{"formula": "HfZr3O8", "sg": "Amm2", "xc": "GGA-PBEsol", "remark": "doubtful", "harmonic mean of the directional hole effective masses [m_0]": 1.617}
{"formula": "SnWO5", "sg": "Pmn21", "xc": "r²SCAN", "cell volume per atom [Å^3/atom]": 14.1}
{"formula": "cubic rubidium germanium bromide", "xc": "GGA-PBE", "cell volume per atom [Å^3/atom]": 34.5, "measured": "RbGeBr3 (Pna21): volume 34.80 Å³/atom (diffraction)"}
{"formula": "Nb3AlC2", "sg": "P63/mmc", "xc": "r²SCAN", "formation energy per atom [eV atom⁻¹]": -0.68}
{"formula": "W2Mo5CrN8", "sg": "Pm", "case": "uniaxial strain ε = -2% along [010]", "xc": "GGA-PBEsol", "length of lattice vector a [Å]": 4.921, "b-axis lattice constant [Å]": 2.764, "unit-cell edge length c [Å]": 11.26, "crystal density [g cm⁻³]": 10.97, "average nearest-neighbor distance ⟨d_NN⟩ [Å]": 2.119, "shortest center-to-vertex distance in the Mo coordination polyhedron [Å]": 2.099}
{"formula": "In2AlN3", "sg": "Cmc21", "case": "-3% uniaxial deformation along [010], cell otherwise fixed", "xc": "GGA-PBEsol", "total energy per atom referenced to zero strain [meV atom⁻¹]": 10.85, "uniaxial stress (tension positive) [GPa]": -8.101}
{"formula": "mercuric selenide (HgSe)", "sg": "P63/mmc", "xc": "PBE+D3(BJ)", "crystal density [g cm⁻³]": 9.786, "average nearest-neighbor distance ⟨d_NN⟩ [Å]": 2.876, "length of lattice vector a [Å]": 3.981, "unit-cell edge length c [Å]": 6.913, "min. NN distance for Hg [Å]": 2.876, "measured": "HgSe (F-43m): density 8.245 g/cm³ (298 K)"}
{"formula": "M'-gadolinium tantalate", "xc": "r²SCAN", "net spin moment [μ_B/atom]": 1.17, "measured": "GdTaO4 (C2/c): saturation moment per atom 1.147 μB (powder, saturating magnetisation at 2 K and 9 T)"}
{"formula": "KLaTi2O6", "sg": "P4/mmm", "case": "biaxially strained by +1.5% in the (100) plane", "xc": "LDA", "cell volume per atom [Å^3/atom]": 11.7}
{"formula": "hcp Ag", "sg": "P63/mmc", "case": "+1.5% biaxial strain in the (0001) plane, other dimensions held", "xc": "SCC-DFTB (tight binding)", "lowest zone-centre optic mode frequency (negative when imaginary) [cm⁻¹]": 40.78}
{"formula": "Al2PAs", "sg": "R3m", "case": "+0.75% uniaxial strain along [11-20]", "xc": "PBE+D4", "computed energy band gap [eV]": 1.35}
{"formula": "W3ReS8", "sg": "P-6m2", "xc": "PBE+D3(BJ)", "density of states N(E) averaged over approximately E_F ± 0.4 eV [states/eV per atom]": 0.249}
{"formula": "K2NaCr3F12", "sg": "R-3m", "xc": "PBE+U", "max. atomic spin moment m_s [Bohr magnetons]": 2.900}
{"formula": "HfCo5NiGe6", "sg": "Cmm2", "case": "at 10 GPa", "xc": "r²SCAN", "net spin moment [μ_B/atom]": 0.08}
{"formula": "CdZnC4N4S4", "sg": "I-4", "case": "+2.4% uniaxial strain along [001]", "xc": "GGA-PBEsol", "harmonic mean of the directional hole effective masses [m_0]": 4.629, "total energy per atom referenced to zero strain [meV atom⁻¹]": -0.078, "uniaxial stress (tension positive) [GPa]": 0.048}
{"formula": "copper indium diselenide (CuInSe2)", "sg": "Pmn21", "case": "biaxially strained by -1% in the (010) plane", "xc": "GGA-PBE", "cell volume per atom [Å^3/atom]": 25.3, "measured": "unstrained CuInSe2 (I-42d): volume 24.24 Å³/atom (diffraction)"}
{"formula": "Fe3Co2Pd", "sg": "Cmmm", "xc": "revPBE", "net spin moment [μ_B/atom]": 2.08}
{"formula": "Cu2SSe", "sg": "P-6m2", "case": "at 4 GPa", "xc": "SevenNet-0 (machine-learned potential)", "cell volume per atom [Å^3/atom]": 15.2}
{"formula": "ferroelectric LiNbO3", "sg": "R3c", "xc": "LDA", "remark": "doubtful", "average electron effective mass [m_0]": 1.27}
{"formula": "Sr2ZrSnO6", "sg": "P4/mcc", "xc": "HSE03", "computed energy band gap [eV]": 4.53}
{"formula": "GeGa2Te4", "sg": "R3m", "case": "biaxially strained by +0.8% in the (0001) plane", "xc": "rev-vdW-DF2", "computed energy band gap [eV]": 0.00}
{"formula": "fluorite-type LuH2", "sg": "Fm-3m", "case": "+1% biaxial strain in the (111) plane", "xc": "GGA-PBEsol", "lowest zone-centre optic mode frequency (negative when imaginary) [cm⁻¹]": 969.3}
{"formula": "PtNiGeSi", "sg": "Pm", "case": "+3% biaxial strain in the (001) plane, other dimensions held", "xc": "PET-OMat-S (machine-learned potential)", "total energy per atom referenced to zero strain [meV atom⁻¹]": 25.55, "mean in-plane stress (negative in compression) [GPa]": 8.608}
{"formula": "HfNb3N4", "sg": "Cm", "xc": "r²SCAN", "length of lattice vector a [Å]": 6.013, "b-axis lattice constant [Å]": 11.10, "unit-cell edge length c [Å]": 3.003, "crystal density [g cm⁻³]": 9.815, "average nearest-neighbor distance ⟨d_NN⟩ [Å]": 2.207}